Simulation summary

We ran PET-MAD-S 1.6 (machine-learned potential) on Sc4YN5 (space group C2/m) and found that its incompressibility is 179 GPa. We ran r²SCAN on Mg3CdTe4 (space group P-43m) and found that its ν (Hill average) is 0.340, its longitudinal acoustic velocity (polycrystalline average) is 3.662 km/s, its isotropic aggregate V_S is 1.805 km/s and its elastic Debye temperature θ_D is 186.0 K. When Al2O3 (space group R3m) (+0.8% uniaxial strain along [0001]) is calculated with HSE06@PBE, the theoretical band gap is 5.7 eV. In the lab, unstrained Al2O3 (phase not stated) shows a band gap of 8.7 eV (approximate value). We ran PET-MAD-S 1.6+D3(BJ) (machine-learned potential) on layered hexagonal ScN and found that its atomic volume is 13 Å^3/atom. In the lab, ScN (Fm-3m) shows a volume of 10.94 Å³/atom (diffraction). We ran GGA-PBE on Fe4Co3Pt (space group Cmmm) and found that its longest Co–neighbour distance in the first coordination sphere is 2.491 Å. When NaAgClBr (space group R3m) is calculated with rSCAN, the average electron effective mass is 0.32 m_e. When AlBCTe (space group P3m1) is calculated with rev-vdW-DF2, the atomic volume is 16 Å^3/atom. When ZrPtS4 (space group P2/m) (-3% biaxial strain in the (100) plane) is calculated with GW (G0W0@PBE), the theoretical E_g (direct) is 1.366 eV.